Simulation summary

| Crystal | Space group | Case | experiment | Functional | Remark | Computed least direct gap [eV] |
|---|---|---|---|---|---|---|
| orthorhombic KGaSnSe4 | I222 | - | KGaSnSe4 (γ, cubic, Pa-3): band gap = 2.1 eV | HSEsol | - | 2.71 |
| trigonal RbAg2SbS4 | P3221 | at the r2SCAN+rVV10 geometry | - | DD-r²SCANH with spin-orbit coupling | - | 2.23 |
| monoclinic Pb2O3 | P21/c | r²SCAN-relaxed geometry | - | HISS | - | 2.59 |
| monoclinic NbS2Cl2 | C2/m | - | - | optB86b-vdW | - | 1.34 |
| monoclinic SrHI3O9 | P21/c | r²SCAN-relaxed geometry | - | DD-r²SCANH with spin-orbit coupling | - | 5.77 |
| tetragonal ThOTe | P4/nmm | r²SCAN-relaxed geometry | optical gap = 1.45 eV (at an unstated temperature, by optical absorption, on a single crystal) | r²SCANh | it relaxed far from the starting structure | 1.59 |
| orthorhombic ErBiW2O9 | Pnma | - | - | HSEsol | 4f levels left out | 4.23 |
| α-CuN3 | - | - | band gap = 4.17 eV | LAK | - | 1.68 |
| pyrochlore Nd2Zr2O7 | - | - | - | HSEsol | 4f levels left out | 5.13 |
| beta-Bi2Mo2O9 | - | - | band gap = 3.1 eV | r²SCAN0 | - | 4.94 |
| argyrodite (Ag8GeS6) | - | r²SCAN-relaxed geometry | band gap = 1.39 eV (single crystal, photocurrent quantum yield spectra) | LC-ωPBE | - | 6.38 |
| hexagonal BaMnO3 | P63mc | - | - | BLYP | - | 2.07 |
| scheelite-type SrMoO4 | I41/a | - | - | PBEsol | - | 3.71 |
| orthorhombic Ba5In4Te4S7 | Imm2 | - | band gap = 2.13 eV (optical absorption edge) | HSE06 | - | 2.09 |
| trigonal LiNbO3 | - | - | smallest direct gap = 3.8 eV (single crystal, optical absorption) | BLYP | - | 3.50 |
| beta-Ga2O3 | C2/m | r²SCAN-relaxed geometry | smallest direct gap = 4.9 eV (β, ARPES) | G0W0 from r²SCAN, plus r²SCAN's shift by spin-orbit coupling | - | 4.94 |
| ScAlO3 perovskite | Pnma | - | - | rVV10 | - | 4.68 |
| Ba2TiO4 | P21/c | - | - | PBEsol | - | 4.37 |
| ZnAl2O4 spinel | - | r²SCAN-relaxed geometry | - | r²SCANh | - | 5.73 |
| CsGeI3 | R3m | on the r2SCAN+rVV10 structure | band gap = 1.6 eV | QSGW with the vertex | - | 1.54 |
| monoclinic Pr2Te4O11 | C2/c | r²SCAN-relaxed geometry | - | HSE06 | 4f levels left out | 4.84 |
| orthorhombic RbPSe6 | Pca21 | at the r2SCAN+rVV10 geometry | - | DD-r²SCANH with spin-orbit coupling | - | 2.93 |
| monoclinic Nb3Se5Cl7 | P21/m | at the r2SCAN+rVV10 geometry | band gap = 1.49 eV (monoclinic, 300 K) | HSE06 | it relaxed far from the starting structure | 2.04 |
| monoclinic BaGa4Se7 | Pc | - | band gap = 2.64 eV | optB88-vdW | - | 1.42 |
| vacancy-ordered double perovskite Cs2SnBr6 | - | at the r2SCAN+rVV10 geometry | - | an optimally tuned hybrid with spin-orbit coupling | - | 3.62 |
| trigonal (NH4)6Sb4(SO4)3F12 | P3 | - | - | HSEsol | - | 5.47 |
| monoclinic LaPO4 | - | r²SCAN-relaxed geometry | optical gap = 8.0 eV (host exciton creation energy near 10 K) | G0W0 from r²SCAN | - | 9.17 |
| HgIn2S4 | Fd-3m | - | smallest direct gap = 1.75 eV (optical reflection) | rev-vdW-DF2 | - | 0.55 |
| Na2CdGe2Se6 | Cc | - | - | rev-vdW-DF2 | - | 1.28 |
| monoclinic K2Si2O5 | Cc | - | - | PBE | - | 4.35 |
| rhombohedral Zn2In2S5 | R3m | - | band gap = 2.7 eV (IIIa, 300 K, direct, E perpendicular to c, absorption) | r²SCANh | - | 0.81 |
| monoclinic RbAuI3 | C2/m | at the r2SCAN+rVV10 geometry | - | G0W0 from r²SCAN | - | 1.10 |